Calculated properties

| formula | space group | case | experimental value | method | remark | result |
|---|---|---|---|---|---|---|
| zinc-blende CdTe | F-43m | on the lattice of HgTe | - | LDA | - | mean nearest-neighbour distance 2.787 Å; mean distance between the cadmium site and the 4 closest atoms 2.787 Å |
| Pt<sub>4</sub>Mn | I4/mmm | - | - | PET-OMat-S (machine-learned potential) | - | bulk modulus B 163 GPa |
| B1 InSb | - | - | InSb (F-43m): highest zone-centre phonon = 184.8 cm⁻¹ | PBEsol | without LO-TO splitting | top zone-centre optical mode 109 cm-1 |
| WMo7 | P2/m | - | - | PBE | - | DOS near E<sub>F</sub> (about ±0.2 eV) 0.633 states/eV per atom |
| BiIn2GaO6 | R3 | - | - | SevenNet-l3i5 (machine-learned potential) | - | ΔH<sub>f</sub> -1.48 eV atom⁻¹ |
| AlInCdO<sub>4</sub> | Imma | sheared by +3.38% between the [001] and [100] axes | - | LDA | - | computed band gap 1.33 eV |
| CoFeO<sub>2</sub> | P4/mmm | (001) in-plane biaxial strain of +0.75% | - | PBEsol | not the ground state | DOS near E<sub>F</sub> (about ±0.2 eV) 0.918 states/eV per atom; mean Fermi speed 1.422 10⁵ m/s; spin polarization around the Fermi energy -75.90 %; largest on-site spin moment 3.697 μ_B; strain energy 0.926 meV/atom; mean in-plane stress (negative in compression) 2.171 GPa |
| PtCo<sub>5</sub>Ti<sub>4</sub> | P4/mmm | (001) in-plane biaxial strain of +2% | - | PBE | - | cell length a 3.087 Å; c-axis lattice parameter 14.04 Å; calculated density 8.453 g/cm^3; mean nearest-neighbour distance 2.524 Å; minimum first-shell coordination distance d<sub>min</sub> of Pt 2.670 Å; maximum distance from Pt to its first-shell neighbors 3.087 Å |
| NbLaO<sub>4</sub> | P-4m2 | - | - | WC | - | ΔH<sub>f</sub> -2.88 eV atom⁻¹ |
| CoNi2Si6 | P-3m1 | +2.25% shear strain between [1-100] and [0001] | - | LDA | - | DOS near E<sub>F</sub> (about ±0.2 eV) 0.168 states/eV per atom; strain energy 1.523 meV/atom; shear stress 1.776 GPa |
| ZnMg<sub>2</sub>O<sub>3</sub> | C2/m | (001) in-plane biaxial strain of -2% | - | PBEsol | without LO-TO splitting | top zone-centre optical mode 597 cm-1 |
| ordered K<sub>3</sub>OBr<sub>0.5</sub>I<sub>0.5</sub> | P4/mmm | - | - | PBE | - | lowest optical phonon frequency at Γ (imaginary shown as negative) 40.83 cm-1 |
| HfNBr | - | sheet, biaxial strain ε<sub>∥</sub> = +3% | - | PET-OMat-S+D3(BJ) (machine-learned potential) | without LO-TO splitting | top zone-centre optical mode 602 cm-1 |
| anatase TiO<sub>2</sub> | - | under uniaxial strain of -0.75% in the [001] direction | - | PET-OMat-S (machine-learned potential) | - | lowest optical phonon frequency at Γ (imaginary shown as negative) 96.30 cm-1 |
| La<sub>2</sub>Na<sub>2</sub>Si<sub>3</sub>O<sub>10</sub> | I4/mmm | - | - | PBEsol | without LO-TO splitting | top zone-centre optical mode 1046 cm-1 |
| β-NiH | - | - | - | r2SCAN | without LO-TO splitting | top zone-centre optical mode 543 cm-1 |
| TaInSr<sub>2</sub>O<sub>6</sub> | Fm-3m | - | - | PBEsol | - | ΔH<sub>f</sub> -2.71 eV atom⁻¹ |
| TiNbO4 | I-4m2 | - | - | PBE | - | ΔH<sub>f</sub> -2.80 eV atom⁻¹ |
| HfSSe | - | sheet, on the lattice of PtSSe | - | HSE06 | - | EA 4.82 eV |
| ordered Na<sub>0.5</sub>Li<sub>0.5</sub>Ta<sub>0.5</sub>Nb<sub>0.5</sub>O<sub>3</sub> | C2 | - | - | LDA | doubtful | CBM effective mass 2.94 m_0 |
| LaKSiS<sub>4</sub> | P2<sub>1</sub>/m | under uniaxial strain of -0.5% in the [100] direction | - | mBJ | - | computed band gap 2.96 eV |
| CoPtFe<sub>2</sub> | Cmmm | - | - | WC | - | DOS near E<sub>F</sub> (about ±0.2 eV) 0.886 states/eV per atom; mean Fermi speed 3.164 10⁵ m/s; spin polarization around the Fermi energy -55.33 %; largest on-site spin moment 2.686 μ_B |
| CrNiO<sub>4</sub> | Cmcm | +1% [100] uniaxial strain, lateral dimensions fixed | - | PBE | - | largest on-site spin moment 1.489 μ_B |
| zircon-type ZrSiO<sub>4</sub> | - | - | - | PBE | - | CBM effective mass 3.10 m_0 |